According to r²SCAN, a neutral Mg vacancy (next to 3 S and 1 Se) in Mg2Cd5S5Se2 (Cm) (28-atom cell) has a mean outward relaxation of the nearest neighbours around the defect of 0.120 angstrom and a maximum change in position of a host atom of 0.430 angstrom.

At the r²SCAN level, Li-site Mg (Mg_Li) in LiN₃ (C2/m) (1 in 12) shows a lattice parameter a of 5.577 angstrom, a b-axis length of 3.271 angstrom, a c-axis lattice parameter of 4.951 angstrom, an average bond length at the dopant site (6 nearest neighbors) of 2.184 angstrom and a change in average atomic volume of 0.956 %.

According to GGA-PBEsol, ScUCu4Si4 (Imma) has a density of 7.292 g cm⁻³, a nearest-neighbor distance averaged over all atoms of 2.432 angstrom, a lattice parameter a of 5.479 angstrom, a b-axis length of 5.495 angstrom, a c-axis lattice parameter of 19.65 angstrom and an average distance d_avg from U to the 16 nearest atoms of 3.043 angstrom.

According to r2SCAN+rVV10, the In₂Al₃As₅(010) surface (Cm) (6.2 Å film) has a CBM depth below vacuum of 4.77 eV.

At the r²SCAN level, the (001) surface of TaNb11 (Immm) (9.8 Å film) shows a density of electronic states g(E) within roughly 0.2 eV on either side of the Fermi level of 0.880 states/eV per atom.

At the r2SCAN+D3(BJ) level, Sb₂S₃ (P2₁/m) shows a lattice parameter a of 7.887 angstrom, a b-axis length of 3.825 angstrom, a c-axis lattice parameter of 8.345 angstrom, a density of 4.491 g cm⁻³, a nearest-neighbor distance averaged over all atoms of 2.532 angstrom and a lattice angle β of the conventional cell of 93.78 degrees. In experiments on Sb2S3 (black, Pnma), the density is 4.6 g/cm³ (298 K).

At the LDA level, Tl-site In (In_Tl) in TlSnBr₃ (R3c) (1 in 6) shows a computed max. energy gap near E_F of 1.339 eV and a computed occupied-unoccupied gap of 1.339 eV.

According to GGA-PBEsol, the EuPdGe₃(100) surface (I4mm) (4.4 Å film) has a nearest-neighbor distance averaged over all atoms of 2.636 angstrom, a film thickness measured between the outermost atomic centers of 2.543 angstrom and a shortest nearest-neighbor distance of 2.490 angstrom.

According to GGA-PBEsol, the MgGa₂(0001) surface (P6₃/mmc) (6.8 Å film) (remark: doubtful: the cells may differ in a second way, such as a distortion that only some of them made, so their differences needn't come from the stated change) has a density of electronic states g(E) within roughly 0.2 eV on either side of the Fermi level of 0.384 states/eV per atom.

At the HSE level, the LiC₂HO₂(010) surface (P-1) (9.4 Å film) shows a CBM depth below vacuum of 2.60 eV.

At the MACE-MPA-0 (machine-learned potential) level, Mn₅Fe (Cmmm) (remark: without LO-TO splitting) shows a highest Γ-point phonon frequency of 183 cm⁻¹.

At the r²SCAN level, Zr₄CSb₂As (P-3m1) shows a lattice parameter a of 3.695 angstrom, a c-axis lattice parameter of 13.66 angstrom, a density of 7.149 g cm⁻³, a nearest-neighbor distance averaged over all atoms of 2.637 angstrom and a shortest nearest-neighbor distance of 2.437 angstrom.

According to HISS+SOC, the (110) surface of HfPtNiIn (F-43m) (9.0 Å film) (remark: doubtful: it includes the strain energy of another functional's geometry) has a γ_surf of 1.63 J/m².

According to r²SCAN, the CuTa₂O₆(100) surface (P-1) (7.3 Å film) (remark: not the ground state) has a largest atomic spin magnetic moment of 0.692 μ_B.

At the r²SCAN level, SnSi₇Ge₈ (P-4m2) shows a lattice parameter a of 3.967 angstrom and a c-axis lattice parameter of 22.51 angstrom.

According to r2SCAN+D3(BJ)-ATM, Ir-site Be (Be_Ir) in IrSn (P-3m1) (1 in 18) has a density of electronic states g(E) within roughly 0.4 eV on either side of the Fermi level of 0.409 states/eV per atom.

According to HSE, Ga-site Ir (Ir_Ga) in 2H-GaP (1 in 18) (remark: doubtful) has a computed max. energy gap near E_F of 0.802 eV. In the lab, GaP (P63mc) shows a band gap of 2.19 eV (nanostructure, film, 10 K, photoluminescence excitation).

At the HISS+SOC level, a two-dimensional structure of ScSbSe₂Te (Cm) (2 layers) (remark: doubtful) shows an ionisation energy of 4.15 eV.

At the HSE level, a (100) surface slab of Pd₂Au₂Bi (about 14 Å thick (on the ordered crystal's own axes), with Ag for the outermost Au) shows a computed E_g of 0.00 eV.

According to GGA-PBEsol, the neutral Ca vacancy (V_Ca) (next to 3 Ca, 1 La and 12 Pt) in Ca₃LaPt₈ (P1) (36-atom cell) has a density of electronic states g(E) within roughly 0.4 eV on either side of the Fermi level of 0.581 states/eV per atom.

According to PET-MAD-S 1.6 (machine-learned potential), a neutral Hf vacancy (8-fold site) in Hf2Te3 (R-3) (30-atom cell, Te-rich) has a formation energy of -2.23 eV.

According to PET-MAD-S 1.6 (machine-learned potential), the SrCa₂Ga₂(100) surface (I4/mmm) (9.7 Å film) has a γ_surf of 0.59 J/m².

According to HSE, Ni-site Li (Li_Ni) (site 1 of 2) in CoPt₃Ni₂Si₆ (P4mm) (1 in 8) has a substitutional energy of 1.75 eV.

According to GGA-PBEsol, neutral H in an interstitial position (Hᵢ) in La₆CO₅ (C2/m) (36-atom cell) has a density of electronic states g(E) within roughly 0.4 eV on either side of the Fermi level of 0.351 states/eV per atom.

According to GGA-PBEsol, Tl-site Cd (Cd_Tl) in DyTl₃ (Pm-3m) (1 in 24) has a total spin magnetic moment of the cell of 36.83 μ_B and a largest atomic spin magnetic moment of 4.622 μ_B.

At the GGA-PBEsol level, the MgCdTe₂(11-20) surface (R3m) (9.2 Å film) shows a γ_surf of 0.31 J/m².

According to r²SCAN, MgGaAlSe2STe (P1) has a compression modulus of 38 GPa.

At the PBEsol+DMFT level, Ge-site Pb (Pb_Ge) in YFeGe (I4/mmm) (1 in 10) shows a largest lasting magnetic moment of any d shell in the paramagnetic regime of 0.489 μ_B and a largest instantaneous d-electron local moment of 1.822 μ_B.

According to PET-OMat-S (machine-learned potential), the Sc₂Cu₂Sn(100) surface (Cmmm) (8.3 Å film) has a γ_surf of 1.45 J/m².

At the AM05 level, neutral interstitial C (Cᵢ) in CeCr₂CSi₂ (P4/mmm) (24-atom cell) shows a density of electronic states g(E) within roughly 0.4 eV on either side of the Fermi level of 1.102 states/eV per atom, a spin polarization P close to the Fermi level of 1.78 %, a total spin magnetic moment of the cell of 0.914 μ_B and a largest atomic spin magnetic moment of 0.244 μ_B.

At the BEEF-vdW level, TiNb₅CoNi₅ (Imm2) (remark: doubtful: it includes the strain energy of another functional's geometry) shows a mixing energy relative to TiNb₅Co₆ and TiNb₅Ni₆ in the Immm structure of 3.951 meV/atom.

At the GGA-PBEsol level, ZrRuIn (Cmcm) shows a lowest optical-branch frequency at the BZ center (negative for an imaginary mode) of 108.2 cm⁻¹.